Calculated properties

Within HSE06, CoPt$_3$O$_6$ (#65) (at 8 gigapascals) (remark: not the ground state) is found to have an average volume per atom of 11 Å³/atom.
Within r²SCAN+D3(BJ), TiIrAuCu (#47) is found to have an average volume per atom of 14 Å³/atom.
Sr$_2$Ca$_2$Zn$_2$BiAs$_3$ (#8) was studied in HISS, where its average volume per atom equals 27 Å³/atom.
HfPb$_2$ (#63) was studied in r²SCAN+SOC, where its average volume per atom equals 25 Å³/atom.
B2 ScIr was studied in OFR2, where its average volume per atom equals 16 Å³/atom. In experiments on it, the volume is 16.48 Å³/atom (diffraction).
Within rVV10, N (#194) (at 1 gigapascals) (remark: doubtful: two programs disagree under rVV10) is found to have an average volume per atom of 17 Å³/atom.
ordered Hf$_{0.5}$Ti$_{0.5}$Au (#99) was studied in r²SCAN-L, where its average volume per atom equals 18 Å³/atom.
ordered In$_{0.5}$Ga$_{0.5}$S$_{0.5}$Se$_{0.5}$ (#8) (biaxially strained by -2.25% in the (001) plane) was studied in MACE-MPA-0+D3(BJ) (machine-learned potential), where its average volume per atom equals 24 Å³/atom.
Within SevenNet-l3i5+D3(BJ) (machine-learned potential), Ruddlesden-Popper Ba$_2$ZrO$_4$ is found to have an average volume per atom of 17 Å³/atom. In experiments on it, the volume is 17.16 Å³/atom (diffraction).
Within r²SCAN+D3(BJ)-ATM, Nb$_5$Mo$_3$ (#123) (biaxially strained by +2% in the (100) plane) is found to have an average volume per atom of 17 Å³/atom.
Within MACE-MPA-0 (machine-learned potential), ordered In$_2$Si$_{0.5}$Ge$_{1.5}$O$_7$ (#166) is found to have an average volume per atom of 11 Å³/atom.
Within HSE06, BaMgO2 (P4/nmm) is found to have an average volume per atom of 15 Å³/atom.
the Ta-Cu-Ru-Rh compound Ta8CuRuRh2 (I4/mmm) was studied in SOGGA11, where its average volume per atom equals 17 Å³/atom.
Within r²SCAN+D4, GaS (Pnnm) is found to have an average volume per atom of 22 Å³/atom. Measurements on GaS (P63/mmc) find a volume of 21.57 Å³/atom (diffraction).
Mn$_3$Mg$_2$STe$_4$ (#160) was studied in r²SCANh (remark: not the ground state), where its average volume per atom equals 31 Å³/atom.
barium nickel trioxide (No. 186) was studied in MACE-MPA-0 (machine-learned potential), where its average volume per atom equals 14 Å³/atom. Measurements on it find a volume of 13.20 Å³/atom (diffraction).